Calculations on CoPt2Cu2Al [Fmm2] (at 6 GPa) with DFT-LDA yield a density of states N(E) averaged over approximately E_F ± 0.2 eV of 0.817 states/eV per atom, a DOS spin polarization near E_F of -24.78 % and a largest on-site spin moment of 0.821 Bohr magnetons.
With DFT (PBEsol), we obtain for CuGeP2 [Ama2] a ΔH_f of -0.05 eV per atom.
With PBE0, we obtain for Mg6Cd2Zn4Te3S9 [Pm] an energy at which optical absorption first reaches 10 per micrometre of 4.429 eV, a reflectance at 589 nm of 15.92 %, a refractive index n (λ = 589 nm) of 2.328, an extinction coefficient k at 589 nm of 0.001, a refractive index n (λ = 193 nm) of 3.123 and an extinction coefficient k at 193 nm of 1.386.
With r²SCAN+rVV10, we obtain for HgMnCl6 [C2/m] a conduction-band effective mass of 2.08 m0.
Calculations on Hf2Ir2Co2InGa [P-4m2] (P-4m2 order with 100% unlike pairs) with DFT (PBEsol) yield a density of states N(E) averaged over approximately E_F ± 0.4 eV of 0.465 states/eV per atom, a DOS spin polarization near E_F of 22.56 % and a largest on-site spin moment of 0.936 Bohr magnetons.
Calculations on La2CuIrAs2O2 [P-4m2] (-4.5% biaxial strain in the (001) plane, other dimensions held) with DFT (r2SCAN) yield a density of states N(E) averaged over approximately E_F ± 0.2 eV of 0.439 states/eV per atom, a strain energy of 61.19 meV/atom and an average of the two in-plane principal stresses (tension taken as positive) of -12.91 GPa.
Calculations on Ti2Co [Fd-3m] with DFT (r2SCAN) (remark: doubtful: it includes the strain energy of another functional's geometry) yield a ΔH_f of -0.22 eV per atom.
With SevenNet-0+D3(BJ) (machine-learned potential), we obtain for magnesium diarsenate (Mg2As2O7) [P-1] a V/N of 12.1 A^3/atom. Measurements on Mg2As2O7 (C2/m) find a volume of 11.77 Å³/atom (diffraction).